Compound & Symmetry & Case & experiment & Functional & Remark & Result \\
\hline
bcc Fe & Im-3m & - & shear modulus 80.26 GPa (298 K, 99.9% Fe), Young's modulus 200 GPa (α), Poisson's ratio 0.28 (welded), C11 237 GPa (α, single crystal), C12 141 GPa (α, bcc, single crystal, 298 K) & DFT-PBE & - & isotropic shear modulus 86.9 GPa; isotropic Young's modulus 227 GPa; isotropic Poisson's ratio 0.307; elastic constant C11 284 GPa; elastic constant C12 153 GPa; elastic constant C13 153 GPa \\
calcium magnesium silicide (CaMgSi) & No. 62 & - & - & rVV10 & - & longitudinal speed of sound 6.81 km/s; transverse speed of sound 4.22 km/s; Debye temperature 488 K \\
intermetallic CeSn3 & No. 221 & - & volume 26.14 Å³/atom (diffraction) & DFT-PBE & - & volume 26.4 Å³ per atom \\
strontium bismuth oxide (Sr2Bi2O5) & No. 62 & - & a = 14.307 Å (powder XRD, on the paper's own axes) & B3LYP & - & lattice constant a 15.156 Å; lattice constant b 6.206 Å; lattice constant c 7.757 Å \\
C54 TiSi2 & Fddd & - & shear modulus 116.9 GPa (single crystal, Hill average of Nakamura's measured elastic constants), Young's modulus 260 GPa, Poisson's ratio 0.24 & BLYP & - & isotropic shear modulus 91.5 GPa; isotropic Young's modulus 217 GPa; isotropic Poisson's ratio 0.187; elastic constant C11 241 GPa; elastic constant C12 20.5 GPa; elastic constant C13 80.5 GPa \\
B2 RuZr & No. 221 & - & formation enthalpy -150 kJ/mol (calorimetry) & BEEF-vdW & - & energy of formation -0.68 eV per atom \\
Ni3V2O8 & Cmce & - & band gap 2.35 eV (Kagome staircase, commensurate antiferromagnetic state, single crystal, 1.6 K, optical absorption) & HSE06+D3 & D3 may have made this false & theoretical least direct gap 4.13 eV \\
O5Sb2 & No. 15 & - & - & HSEsol & - & theoretical least direct gap 2.61 eV \\
zinc-blende GaAs & F-43m & - & highest zone-centre phonon 268.2 cm⁻¹ (far-infrared ellipsometry) & DFT-r2SCAN & without LO-TO splitting & top optical phonon 265 cm⁻¹ \\
lithium calcium osmium oxide (LiCa3OsO6) & No. 167 & - & - & DFT-HSE06 & - & theoretical least direct gap 2.73 eV \\
barium yttrium indium telluride (Ba2YInTe5) & No. 36 & geometry optimized at the r²SCAN+rVV10 level & band gap 1.36 eV (powder, diffuse reflectance) & DFT-HSE06 & - & theoretical band gap 1.38 eV \\
lithium barium fluoride (LiBaF3) & No. 221 & using the r²SCAN-relaxed structure & refractive index 1.544 (powder, at 589 nm, grain immersion) & r2SCAN with independent particles and HSE06's gap, at 589 nm & - & refractive index 1.57; birefringence 0.000 \\